r2SCAN+rVV10 predicts that BaTaN2 (space group #129) has a surface energy of the lowest termination of the easiest face of 0.38 J/m² and a work function of the lowest termination of the easiest face of 3.15 eV.
Experiment gives InSe (R3m) a band gap of 1.35 eV (at an unstated temperature, from exciton peaks in transmission). DD-r2SCANH with spin-orbit coupling predicts that rhombohedral indium monoselenide has a theoretical band gap of 1.43 eV.
r2SCAN+U ΔSCF, scaled to measurement predicts that Lu2OF4 (space group #84) (remark: in a strongly distorted host) has an estimated energy of Ce³⁺'s lowest 4f-5d absorption of 3.89 eV.
r²SCAN predicts that BaCaSc6Au8Ge8 (space group P3) has an energy of formation of -0.73 eV per atom.